Simulation summary

r2SCAN predicts that Pa3HfCo4Sn4 (P-43m) has a calculated density of 10.64 g/cc, a formation energy with respect to competing phases of 21 meV per atom, an E_coh of 5.16 eV per atom and a density of states at the Fermi energy of 0.59 per eV per atom.

r2SCAN predicts that Cs2GaReO6 (P-1) has a clamped-ion dielectric permittivity ε(∞) of 2.65, a lowest zone-center optical phonon frequency of 10 cm⁻¹ and a highest zone-centre vibrational frequency including the LO shift of 1006 cm⁻¹.

PBE gives B20 PtGa (compare: structure) a DFT-PBE atomic volume of 15.36 A^3/atom and a formation energy (DFT-PBE) of -0.624 eV per atom. In the lab, it shows a formation enthalpy of -115 kJ/mol (give or take 0.024, by direct synthesis calorimetry).

r²SCAN+rVV10 predicts that γ-indium sulfide (P-3m1) has a lowest optic-mode frequency ω_opt,min of -86 cm⁻¹ and a highest zone-centre vibrational frequency including the LO shift of 323 cm⁻¹.